First-principles data

- trigonal GaAl2N3 (P3m1), on the lattice of ScAl2N3: CHGNet 0.3.0+D3(BJ) (machine-learned potential) (remark: without LO-TO splitting) highest-frequency Γ mode without LO–TO splitting 654 cm-1
- tetragonal In (indium) (I4_1/amd): MACE-MPA-0 (machine-learned potential) (remark: without LO-TO splitting) highest-frequency Γ mode without LO–TO splitting 109 cm-1
- fluorite-type Al2Cu (Fm-3m): GGA-PBEsol (remark: without LO-TO splitting) highest-frequency Γ mode without LO–TO splitting 288 cm-1
- HgZnSSe (R3m): GGA-PBEsol (remark: without LO-TO splitting) highest-frequency Γ mode without LO–TO splitting 270 cm-1
- orthorhombic K2PbAs2 (Ibam), on the lattice of K2GeAs2: GGA-PBE (remark: without LO-TO splitting) highest-frequency Γ mode without LO–TO splitting 207 cm-1
- cubic MgCuMn4O8 (F-43m): CHGNet 0.3.0 (machine-learned potential) (remark: without LO-TO splitting) highest-frequency Γ mode without LO–TO splitting 531 cm-1
- hexagonal WMoS4 (P-6m2), at 1.5 GPa: DFT-LDA (remark: without LO-TO splitting) highest-frequency Γ mode without LO–TO splitting 476 cm-1
- cubic Zr3Sn (Fm-3m): GGA-PBEsol (remark: without LO-TO splitting) highest-frequency Γ mode without LO–TO splitting 184 cm-1
- hcp magnesium metal, -1% biaxial strain in the (0001) plane: GGA-PBEsol (remark: without LO-TO splitting) highest-frequency Γ mode without LO–TO splitting 259 cm-1; vs experiment: unstrained Mg (hcp, P63/mmc): highest zone-centre phonon = 7.23 THz (290 K, Γ3+ mode, from force-constant fit to measured phonon data)
- monoclinic MnTi2S2Se2 (C2/m): SevenNet-0 (machine-learned potential) (remark: without LO-TO splitting) highest-frequency Γ mode without LO–TO splitting 281 cm-1
- cubic ScGe2TaO6 (Fm-3m): GGA-PBE (remark: without LO-TO splitting) highest-frequency Γ mode without LO–TO splitting 882 cm-1
- cubic Ir3Ga (Pm-3m): r²SCAN (remark: without LO-TO splitting) highest-frequency Γ mode without LO–TO splitting 192 cm-1
- In2GaAlSb4 (Pmm2): MACE-MPA-0 (machine-learned potential) (remark: without LO-TO splitting) highest-frequency Γ mode without LO–TO splitting 278 cm-1
- SnCdSeTe (P4/mmm): GGA-PBE (remark: without LO-TO splitting) highest-frequency Γ mode without LO–TO splitting 127 cm-1
- α-tin (Fd-3m), +0.75% biaxial strain in the (001) plane: DFT-LDA (remark: without LO-TO splitting) highest-frequency Γ mode without LO–TO splitting 191 cm-1; vs experiment: Sn (diamond cubic (alpha-Sn), Fd-3m): highest zone-centre phonon = 198 cm⁻¹ (film, 300 K, Raman spectroscopy)
- rhombohedral CdB2HfO6 (R-3): MACE-MPA-0 (machine-learned potential) (remark: without LO-TO splitting) highest-frequency Γ mode without LO–TO splitting 1167 cm-1